DFT results

Within PBE+D3, ordered GaTe<sub>0.5</sub>Se<sub>0.5</sub> (space group P3m1) (remark: doubtful: it includes the strain energy of another functional's geometry) is found to have a formation enthalpy of -0.45 eV/atom.
Within LDA, a (010)-oriented surface of H-lanthanum orthoborate (space group P2<sub>1</sub>/m) (5.1 Å thick layer) (remark: doubtful: it includes the strain energy of another functional's geometry) is found to have an E<sub>surf</sub> of 1.23 J/m².
Within r2SCAN, the (10-10) surface of BaCu (space group P63/mmc) (7.7 Å film) is found to have a calculated E<sub>gap</sub> of 0.00 eV.
Within HSE06@PBE, CdAs (space group Pbca) (remark: doubtful: the step to a band edge, which was taken from another method's bands, may not hold here) is found to have a calculated min. direct gap of 0.782 eV.
Within r2SCAN, Al<sub>2</sub>Hf (space group Fd-3m) is found to have a lattice parameter a of 7.425 Å.
Within PBEsol, the (100) surface of SrBiO2I (space group Cmcm) (11.7 Å film) is found to have an E<sub>surf</sub> of 0.89 J/m².
The (11-20) surface of NbS (space group P-6m2) (6.5 Å film) was studied in optB88-vdW, where its E<sub>surf</sub> equals 1.43 J/m².
Within r2SCAN, the (001) surface of rock-salt TiC (space group Fm-3m) (6.4 Å film) is found to have a nearest-neighbor distance averaged over all atoms of 2.128 Å, a vertical distance between the film's topmost and bottommost nuclei of 4.353 Å and a smallest interatomic separation of 2.088 Å.
Within PBEsol, BiIn<sub>8</sub>Ag<sub>6</sub>Sb (space group Cm) is found to have a volume of 22.9 Å^3/atom.
Within PET-MAD-S 1.6 (machine-learned potential), InTlCs<sub>2</sub>F<sub>6</sub> (space group Fm-3m) is found to have a volume of 21.0 Å^3/atom.
A (110)-oriented surface of Heusler SnMgNi<sub>2</sub> (10.8 Å thick layer) was studied in PBEsol, where its vacuum work function equals 4.23 eV.
Ti4FeCo3 (space group Im-3m) was studied in PBEsol, where its calculated E<sub>gap</sub> equals 0.00 eV.
Within PBEsol, a (11-20)-oriented surface of PtSb<sub>2</sub> (platinum diantimonide) (space group P-3m1) (3.9 Å thick layer) is found to have a nearest-neighbor distance averaged over all atoms of 2.602 Å, a vertical distance between the film's topmost and bottommost nuclei of 2.133 Å and a smallest interatomic separation of 2.602 Å.
alpha-quartz silicon(IV) oxide was studied in LDA (remark: doubtful: it includes the strain energy of another functional's geometry), where its formation enthalpy equals -3.04 eV/atom. Experimentally, SiO2 (P3221) has a formation enthalpy of -910.9 kJ/mol (298 K, Kubaschewski thermochemical tables).
Within PET-OMAD-S+D3(BJ) (machine-learned potential), delafossite copper indium oxide is found to have a volume of 13.4 Å^3/atom. Measurements on it find a volume of 13.60 Å³/atom (diffraction).
A sheet of CoSe (cobalt monoselenide) (space group P4/nmm) (layer count 4) was studied in PBE+D3(BJ) (remark: doubtful: the average over energy may be far from the value at the Fermi level itself, and can even change the other way), where its electronic DOS in a window of about ±0.2 eV centered on the Fermi energy equals 1.161 states/eV per atom.